Computed values

When ZrW<sub>3</sub>B<sub>4</sub> (Pmm2, No. 25) is calculated with GGA-PBEsol, the formation energy from the elements is -0.54 eV per atom.
We ran PBEsol+D3(BJ) on Bi4Se4Br3Cl (Cm) (remark: doubtful: it includes the strain energy of another functional's geometry) and found that its formation energy from the elements is -0.65 eV per atom.
We ran rev-vdW-DF2 on CaAuP (P6<sub>3</sub>/mmc, No. 194) and found that its formation energy from the elements is -0.92 eV per atom.
We ran rVV10 on V<sub>2</sub>SnWS<sub>8</sub> (Pmm2, No. 25) and found that its formation energy from the elements is -0.67 eV per atom.
When MgNiCuSn (F-43m, No. 216) is calculated with r²SCAN+rVV10, the formation energy from the elements is -0.15 eV per atom.
We ran GGA-PBEsol on Hf<sub>2</sub>NiS<sub>4</sub> (Cm, No. 8) and found that its formation energy from the elements is -1.43 eV per atom.
When cubic magnesium silicide is calculated with r²SCAN, the formation energy from the elements is -0.20 eV per atom. In experiments on Mg2Si (Fm-3m), the formation enthalpy is -67 kJ/mol.
When Ag<sub>2</sub>SiSe<sub>3</sub> (C2/c, No. 15) is calculated with LDA (remark: doubtful: it includes the strain energy of another functional's geometry), the formation energy from the elements is -0.06 eV per atom.
We ran RPA@r²SCAN on ScGa<sub>5</sub>N<sub>6</sub> (Cm, No. 8) and found that its formation energy from the elements is -0.76 eV per atom.
When ordered Sn<sub>0.2</sub>Si<sub>0.3</sub>Ge<sub>0.5</sub> (R3m, No. 160) is calculated with MS2 (remark: doubtful: it includes the strain energy of another functional's geometry), the formation energy from the elements is 0.10 eV per atom.
We ran GGA-PBEsol on Ba<sub>2</sub>Ag<sub>3</sub>P (Pmm2, No. 25) and found that its formation energy from the elements is -0.45 eV per atom.
When TaPt2S3Te3 (Cm) is calculated with mBEEF (remark: doubtful: it includes the strain energy of another functional's geometry), the formation energy from the elements is -0.43 eV per atom.
When Lu<sub>2</sub>C<sub>3</sub>N<sub>6</sub> (R-3c, No. 167) is calculated with GGA-PBEsol, the formation energy from the elements is -0.82 eV per atom.
We ran r²SCAN on orthorhombic ZnCu<sub>2</sub>SiS<sub>4</sub> and found that its formation energy from the elements is -0.70 eV per atom.
When Ca<sub>6</sub>Ni<sub>3</sub>PdRh<sub>2</sub> (Immm, No. 71) is calculated with GGA-PBEsol, the formation energy from the elements is -0.12 eV per atom.
We ran HSE on Ca<sub>2</sub>ZnSnN (P4/mmm, No. 123) (remark: doubtful: it includes the strain energy of another functional's geometry) and found that its formation energy from the elements is -0.53 eV per atom.